{"formula": "spinel Fe2TiO4", "sg": "Fd-3m", "xc": "LDA", "highest spin moment of any atom [μ_B]": 3.511, "lab value": "Fe2TiO4 (phase not stated): ordered moment = 4.2 μB (for Fe, 4.2 K)"}
{"formula": "FeOCl", "sg": "P2/c", "case": "uniaxial strain ε = -0.5% along [100]", "xc": "LDA+U", "highest spin moment of any atom [μ_B]": 4.008}
{"formula": "SrCaFeBiO6", "sg": "F-43m", "case": "in the BaCaFeBiO6 lattice", "xc": "GGA-PBEsol", "highest spin moment of any atom [μ_B]": 2.494}
{"formula": "MnSb2Se4", "sg": "C2/m", "case": "moments aligned ferromagnetically", "xc": "r²SCAN", "highest spin moment of any atom [μ_B]": 4.396}
{"formula": "MnCdSn2O6", "sg": "R3", "xc": "GGA-PBEsol", "highest spin moment of any atom [μ_B]": 4.488}
{"formula": "KNa5NiO4", "sg": "Cc", "xc": "PBE+U", "highest spin moment of any atom [μ_B]": 1.720}
{"formula": "TiReSe4", "sg": "P-6m2", "case": "at 1 GPa", "xc": "PBE+D3(BJ)", "remark": "doubtful", "highest spin moment of any atom [μ_B]": 0.018}
{"formula": "ScAu2FeO4", "sg": "C2/m", "case": "(001)-plane biaxial strain: -1%", "xc": "vdW-DF-cx", "highest spin moment of any atom [μ_B]": 3.823}
{"formula": "Rb6NiGe2O8", "sg": "P-1", "xc": "PBE+U", "highest spin moment of any atom [μ_B]": 1.740}
{"formula": "Ba2VCrO5", "sg": "Cc", "xc": "PBE+U", "highest spin moment of any atom [μ_B]": 2.810}
{"formula": "alpha-CoI2", "sg": "P-3m1", "xc": "r2SCAN+rVV10", "remark": "not the ground state", "highest spin moment of any atom [μ_B]": 2.519}
{"formula": "Sr2PbMnO6", "sg": "P-3m1", "xc": "PBE0", "remark": "not the ground state", "highest spin moment of any atom [μ_B]": 2.624}
{"formula": "Ba2SbVO6", "sg": "P4/mmm", "case": "alternating spin-up and spin-down (110) planes", "xc": "GGA-PBE", "highest spin moment of any atom [μ_B]": 0.864, "energy relative to the solution obtained from ferromagnetic initial spins [meV per V atom]": 109.0}
{"formula": "CoCl2", "sg": "C2/m", "xc": "vdW-DF-cx", "highest spin moment of any atom [μ_B]": 2.472, "lab value": "CoCl2 (rhombohedral, R-3m): ordered moment = 3.1 μB (for Co, neutron diffraction)"}
{"formula": "GdZn3As3", "sg": "Pnma", "xc": "PBE+U", "highest spin moment of any atom [μ_B]": 6.890}
{"formula": "K6NaCrAs4", "sg": "Pmn2_1", "xc": "GGA-PBE", "highest spin moment of any atom [μ_B]": 1.470}
{"formula": "Cd3Pr", "sg": "R-3m", "xc": "GGA-PBE", "highest spin moment of any atom [μ_B]": 2.166}
{"formula": "NiHI", "sg": "P6_3/mmc", "case": "in the VHI lattice", "xc": "GGA-PBE", "highest spin moment of any atom [μ_B]": 0.000}
{"formula": "CrI2", "sg": "P2_1", "case": "(010)-plane biaxial strain: +3%", "xc": "r2SCAN+D3(BJ)", "highest spin moment of any atom [μ_B]": 3.829, "energy relative to the unstrained structure [meV/atom]": 9.455, "average in-plane stress (σ_xx + σ_yy)/2 (tensile > 0) [GPa]": 1.468, "lab value": "unstrained CrI2 (Cmc21): ordered moment = 2.95 μB (for Cr, 8 K, time-of-flight neutron powder diffraction)"}
{"formula": "Zr6Ni16Si7", "sg": "Fm-3m", "xc": "GGA-PBE", "highest spin moment of any atom [μ_B]": 0.000}
{"formula": "spinel LiCr2O4", "xc": "GGA-PBEsol", "highest spin moment of any atom [μ_B]": 2.424}
{"formula": "TiHf2NbO8", "sg": "P2", "xc": "GGA-PBE", "highest spin moment of any atom [μ_B]": 0.351}
{"formula": "CsMnI3", "sg": "P63/mmc", "case": "+3% biaxial strain in the (0001) plane", "xc": "LDA", "highest spin moment of any atom [μ_B]": 4.701, "lab value": "unstrained CsMnI3 (P63/mmc): ordered moment = 3.7 μB (powder, for Mn, neutron diffraction)"}
{"formula": "NaScCrO4", "sg": "P2_1", "xc": "r²SCAN", "highest spin moment of any atom [μ_B]": 2.120}
{"formula": "CdMnTe2", "sg": "R3m", "case": "uniaxial strain ε = -2.25% along [11-20]", "xc": "LDA", "remark": "not the ground state", "highest spin moment of any atom [μ_B]": 4.768}
{"formula": "NiO", "sg": "R-3m", "xc": "HSE", "highest spin moment of any atom [μ_B]": 1.666, "lab value": "ordered moment = 2 μB (rhombohedral, for Ni, neutron diffraction)"}
{"formula": "NiV3O6F2", "sg": "Amm2", "xc": "r²SCAN", "highest spin moment of any atom [μ_B]": 1.640}
{"formula": "rhombohedral CrCl3", "sg": "R-3", "case": "uniaxial strain ε = -2.25% along [11-20]", "xc": "r2SCAN+rVV10", "highest spin moment of any atom [μ_B]": 2.689, "energy relative to the unstrained structure [meV/atom]": 2.495, "uniaxial stress σ (positive in tension) [GPa]": -1.628, "lab value": "unstrained CrCl3 (R-3): ordered moment = 2.86 μB (single crystal, for Cr, 5.5 K, single-crystal neutron diffraction)"}
{"formula": "LiFeNbO4", "sg": "Imma", "xc": "LDA", "highest spin moment of any atom [μ_B]": 3.333}
{"formula": "ZnMnS2", "sg": "R3m", "xc": "LDA", "remark": "not the ground state", "highest spin moment of any atom [μ_B]": 4.102}
{"formula": "Eu4YGa15", "sg": "R-3m", "xc": "PBE+U", "highest spin moment of any atom [μ_B]": 6.690}
{"formula": "LiCrAsO4", "sg": "Pnma", "xc": "PBE+U", "highest spin moment of any atom [μ_B]": 3.730}